In3Ga2Te3Se2 [I4/mmm], (100) surface, 6.2 Å film / DFT-PBEsol / mean nearest-neighbour distance: 2.803 Å / geometric slab thickness excluding atomic radii: 4.620 Å / shortest nearest-neighbor distance: 2.611 Å
Hf2VZn [P4/mmm], (110) surface, 20.8 Å film / DFT-PBEsol (remark: doubtful) / mean nearest-neighbour distance: 2.754 Å / geometric slab thickness excluding atomic radii: 18.58 Å / shortest nearest-neighbor distance: 2.628 Å
orthorhombic InAlS2Se [Cmc21, #36] / MACE-MPA-0+D3(BJ) (machine-learned potential) / formation energy per atom: -0.84 eV atom⁻¹
monoclinic Ba6O5F [C2/m, #12], (010) facet, thickness t = 11.6 Å / optB88-vdW / WF: 0.42 eV
cubic Pd7Ag [Fm-3m, #225], neutral vacant Ag site (VAg), 32-atom supercell / SCAN / density of states within about 0.4 eV of the Fermi energy: 1.342 states/eV per atom
orthorhombic Sr3MnN3 [Cmcm, #63], Zn at the Mn position (ZnMn), on 1 of 4 sublattice sites / PBEsol+DMFT / highest long-lived on-site d-electron moment in the paramagnetic (PM) phase: 2.066 μB / largest unscreened (instantaneous) d-shell local moment: 2.490 μB
cubic Co3Ni [Pm-3m, #221], (111) facet, thickness t = 4.0 Å / DFT-r2SCAN / surface energy σ: 2.24 J/m2
CuAlSeTe [Cc], (010) surface, 16.3 Å film / WC / IP: 5.01 eV
Co [P6/mmm], (0001) surface, 5.6 Å film / DFT (LDA) / WF: 4.66 eV; vs experimental value: Co (hcp, P63/mmc): work function 5.1 eV ((0001) face, 300 K, photoemission)
tetragonal ScFeAl5 [P4/mmm, #123] / OFR2 / density of states within about 0.4 eV of the Fermi energy: 0.435 states/eV per atom
orthorhombic PbCdSnTe3 [Imm2, #44], (100) facet, thickness t = 8.8 Å / vdW-DF2 / calculated lowest direct band-gap energy E_dir: 0.705 eV
VIn3O6 [R3] / PBEsol+DMFT / highest long-lived on-site d-electron moment in the paramagnetic (PM) phase: 1.957 μB / largest unscreened (instantaneous) d-shell local moment: 2.142 μB
rhombohedral LiF2H [R-3m, #166], (10-10) facet, thickness t = 4.3 Å / DFT-HSE06 / surface energy σ: 0.54 J/m2
tetragonal VNbO4 [I41/a, #88], (001) facet, thickness t = 7.6 Å / r2SCAN+D3(BJ)-ATM / calculated bandgap: 0.36 eV
tetragonal Rb2KPdF6 [I4/m, #87], neutral vacant F site (VF) (2-fold site), 30-atom supercell, referenced to the pure elements / DFT-PBEsol / formation energy: 2.67 eV
SiBiTe3, neutral antisite Te on the Bi sublattice (TeBi) in a sheet, 30-atom supercell, referenced to the pure elements / r2SCAN+D4 (remark: doubtful) / formation energy: 1.88 eV
hexagonal Co3NiCu2 [P-6m2, #187], (11-20) facet, thickness t = 4.9 Å / DFT-HSE06 / calculated bandgap: 0.00 eV
cubic Laves phase TiCo2, Ga at the Ti position (GaTi), on 1 of 8 sublattice sites / DFT-r2SCAN / density of states within about 0.4 eV of the Fermi energy: 1.327 states/eV per atom
ruthenium metal, Ta on a lattice site (TaRu), on 1 of 36 sublattice sites / DFT-r2SCAN / a: 2.710 Å / cell parameter along the c axis: 4.277 Å / average bond length at the dopant site (12 nearest neighbors): 2.709 Å / relative variation of the volume per atom: 0.858 %
monoclinic Cd3SSeTe [Cc, #9] / PET-OMat-S (machine-learned potential) / G_VRH: 14.79 GPa / polycrystalline Young's modulus (Hill): 39.75 GPa / Poisson's ratio (Voigt–Reuss–Hill average): 0.344 / longitudinal acoustic velocity (polycrystalline average): 3.454 km s⁻¹ / transverse elastic wave velocity in the polycrystal: 1.683 km s⁻¹ / Debye characteristic temperature from elastic data: 180.1 K
Tl2ReCl2Br4 [C2/m], (110) surface, 23.0 Å film / HISS (remark: not the ground state) / E_vac − E_CBM: 4.14 eV
monoclinic RuCo2Ni2 [C2/m, #12], (100) facet, thickness t = 10.8 Å / SevenNet-l3i5 (machine-learned potential) / surface energy σ: 2.34 J/m2
rhombohedral HfZrAsP [R3m, #160], neutral vacant Zr site (VZr), 28-atom supercell / MS0 / density of states within about 0.4 eV of the Fermi energy: 0.310 states/eV per atom
Co6Hf2ZrSi6 [C2/m], neutral Zr-on-Hf antisite, 30-atom cell / SG4 / density of states within about 0.4 eV of the Fermi energy: 0.569 states/eV per atom
tin sesquisulfide, neutral vacant S site (VS) (4-fold site) in a sheet, 30-atom supercell / DFT-PBEsol / E_vac − E_CBM: 4.74 eV
monoclinic InAl4As3Sb2 [C2, #5], (100) facet, thickness t = 18.8 Å / HSEsol / calculated bandgap: 1.18 eV
BaThSb2 [R-3m], (11-20) surface, 6.9 Å film / r2SCAN+SOC / WF: 3.34 eV
Nb2WMo3 [Cmmm], (010) surface, 6.7 Å film / DFT-r2SCAN / density of states within about 0.2 eV of the Fermi energy: 1.006 states/eV per atom
tetragonal lithium gallium oxide [I-42d, #122] / r2SCAN+D3(BJ)-ATM / V/N: 10.6 Å³/atom; vs experimental value: LiGaO2 (Pna21): volume 10.75 Å³/atom (diffraction)
hexagonal Co3Si [P63/mmc, #194], Ge at the Si position (GeSi), on 1 of 6 sublattice sites / mBEEF / density of states within about 0.4 eV of the Fermi energy: 0.888 states/eV per atom
monoclinic Ba2Ir2BSn2 [C2/m, #12], Sb at the Sn position (SbSn), on 1 of 8 sublattice sites / vdW-DF-C09 / density of states within about 0.4 eV of the Fermi energy: 0.427 states/eV per atom
tetragonal Yb5Sn3 [I4/mcm, #140] / DFT-r2SCAN (remark: doubtful) / density of states within about 0.4 eV of the Fermi energy: 9.114 states/eV per atom